## Zn6SbAs3 (Ia-3)
HSE06+D3 results
calculated energy band gap: 0.26 eV

## KNbSe2 (P63/mmc)
r²SCAN+rVV10 results
mean atomic volume: 22.6 Å³ per atom
experiment: volume = 22.34 Å³/atom (diffraction)

## GdY3COCl4 (P3m1)
r2SCAN results
ΔE_f: -2.25 eV/atom

## MnFe (Imma), (001) surface
r2SCAN results
surface energy σ: 2.54 J m⁻²

## GaO (Pnnm)
r2SCAN results
calculated energy band gap: 2.29 eV

## Mo3Ni2Cl14 (P-1)
r²SCAN+U+rVV10 results
rigidity modulus: 7 GPa
Young modulus: 18 GPa

## ZnHfSr2 (Cmcm)
r2SCAN results
ΔE_f: 0.00 eV/atom

## Cu2Y (Imma)
r2SCAN results
magnetization M: 0.00 μ_B/atom

## FeNiCs2O4 (P2_1/c)
r²SCAN+U results
max. atomic moment: 3.63 μB
magnetisation μ_0M: 0.00 T
energy of the lowest non-ferromagnetic order relative to the ferromagnetic state: -343 meV per magnetic atom

## AlZr3 (P4_2/n), no spin
r2SCAN results
crystallographic density D_x: 5.69 g/cm3
cohesive energy: 5.37 eV/atom
Fermi-level density of states: 1.241 per eV per atom
experiment: AlZr3 (Pm-3m): density = 5.971 g/cm³ (X-ray density)

## SnLu6Sr6Rb8Te7O42 (R-3)
HSE06 results
bulk modulus calculated with the HSE06 hybrid functional: 143 GPa
shear modulus (HSE06): 90 GPa
E (HSE06): 224 GPa

## Ru7Si8 (R3)
derived from the RPA on the volume (on r²SCAN's orbitals) results
ρ_RPA: 7.64 g/cm3